1. BeZnCuGaSe4 (I-4): AM05 (remark: doubtful: it includes the strain energy of another functional's geometry) energy of mixing from Be2CuGaSe4 and Zn2CuGaSe4 in the I-42m structure -2.548 meV/atom
2. Mg7ZnO8 (Cm), neutral O vacancy (site 2 of 8), 32-atom cell: DFT-LDA calculated widest gap near the Fermi level 1.808 eV, calculated gap between filled and empty levels 1.808 eV
3. YZr5N6 (C2/m), (010) surface, 9.7 Å film: MS-PBEl work function 2.43 eV
4. Ni2Sn3, (0001) thin film, about 11 Å thick, with Co for the outermost Ni: r2SCAN meta-GGA calculated band gap 0.00 eV
5. Tl3OAt (P63/mmc): PET-MAD-S 1.6 (machine-learned potential) volume 31.4 Å³/atom
6. SbTe (P-3m1), Ti substituting for Sb (site 3 of 3), 1 in 18: r²SCAN+D3(BJ) (remark: doubtful: the moment doesn't fit the electron count, so bands are partly filled on this k-mesh) net spin moment of the cell 0.556 μB, largest spin moment on one atom 0.159 μB
7. cubic Cs2InCrI6 (Fm-3m, #225): PBEsol+U (remark: not the ground state) largest spin moment on one atom 3.386 μB
8. tetragonal Y3AuZn2 (P4/mmm, #123), neutral vacancy on the Zn sublattice (V_Zn), 24-atom cell, from the pure elements: DFT-LDA (remark: doubtful: it includes the strain energy of another functional's geometry) formation energy 1.36 eV
9. YAlCO (R-3m), (11-20) surface, 6.9 Å film: r²SCAN+D3(BJ)-ATM electron affinity 1.83 eV
10. hexagonal U3O8 (P-62m, #189): MACE-MPA-0 (machine-learned potential) formation energy -3.39 eV/atom [experimental value: U3O8 (orthorhombic, Amm2): formation enthalpy -3574.8 kJ/mol (298 K)]
11. tetragonal Ba2SrGa (P4/mmm, #123): r²SCAN+SOC calculated band gap 0.00 eV
12. ZnGa4Al5 (P2/m), (110) surface, 6.1 Å film: HSEsol (remark: doubtful) density of states within about 0.2 eV of the Fermi level 0.354 states/eV per atom
13. monoclinic Sb3Se2 (C2/m, #12): PET-MAD-S 1.6 (machine-learned potential) (remark: doubtful) volume 28.2 Å³/atom
14. A15 Mo3Sn (Pm-3n), Pb substituting for Sn, 1 in 8: BEEF-vdW density of states within about 0.4 eV of the Fermi level 0.602 states/eV per atom
15. hexagonal Nb3Te4 (P63/m, #176): DFT (PBEsol) volume 25.1 Å³/atom [experimental value: volume 25.69 Å³/atom (diffraction)]
16. clinoenstatite-type MgGeO3, P atom occupying an O lattice site (P_O) (site 2 of 3), 1 in 24: DFT-LDA (remark: doubtful: it includes the strain energy of another functional's geometry) substitution energy 7.07 eV